DFT results

Mn5Fe2S8 [Pm]
functional: r2SCAN+rVV10
ρ: 3.38 g/cc
signed distance to the hull of all other phases (positive above): 42 meV/atom
atomisation energy per atom: 4.34 eV per atom

LaPtSn [Cmc2_1, No. 36]
functional: r2SCAN
formation energy: -1.13 eV per atom

Na4LiF5 [Immm, No. 71]
functional: r2SCAN
r2SCAN-calculated ε_inf: 1.84

dithallium trioxide [C2/m, No. 12]
functional: r2SCAN
mean atomic volume: 15.1 Å³ per atom
lab value: Tl2O3 (Ia-3): volume 14.62 Å³/atom (diffraction)

Rb2TeSe4 [Cmcm, No. 63]
functional: G0W0 with spin-orbit coupling
calculated bandgap energy: 1.80 eV

dilithium chromate [Fd-3m, No. 227]
functional: r2SCAN, with polar phonons by Feynman's polaron
phonon-renormalised electron mass (Fröhlich polaron): 6.393 m_0
hole large-polaron effective mass: 4.204 m_0

BaLu2F8 [C2/m, No. 12]
functional: PBE0
net spin moment: 0.00 μB per atom

SrEu2BN3 [P4/mmm, No. 123]
functional: r2SCAN
site magnetic moment (max.): 6.56 Bohr magnetons
magnetisation μ0M: 1.40 T
magnitude of the spin polarization at the Fermi level: 100 %
energy by which FM order is favored over the best competing order: 1 meV per magnetic atom

Rb2AgCuF6 [P4/mbm]
functional: r2SCAN
ρ: 4.89 g/cc
signed distance to the hull of all other phases (positive above): 22 meV/atom
atomisation energy per atom: 3.59 eV per atom
total DOS at the Fermi energy: 0.24 per eV per atom

U2As3Se [P4mm, No. 99]
functional: r2SCAN
relative mass increase Δm/m0 for the first Fe uptake step: 2.1 %

WNiSi [Pnma, No. 62]
functional: r2SCAN
net spin moment: 0.00 μB per atom

common salt [R3m, No. 160]
functional: r2SCAN
formation energy: -2.00 eV per atom
lab value: NaCl (Fm-3m): formation enthalpy -411 kJ/mol (298 K, thermochemical table)

Cs3AuC4 [Pmmm]
functional: HSE06
formation energy: 0.26 eV per atom

Ni3Pt5Zn2 [Cmmm, No. 65]
functional: r2SCAN
formation energy: -0.32 eV per atom

magnesium diazide [Ama2, No. 40]
functional: r2SCAN
calculated dE_g/d ln V: 0.18 eV
pressure coefficient of the energy gap (dE_g/dp): -217.2 meV per GPa
calculated derivative of the smallest direct bandgap with respect to ln V: 0.22 eV

Ba2LaBiO6 [I4/m, No. 87]
functional: HSE06
calculated direct band gap: 3.77 eV
lab value: Ba2LaBiO6 (monoclinic double perovskite, C2/m): optical gap 1.77 eV (powder, diffuse reflectance)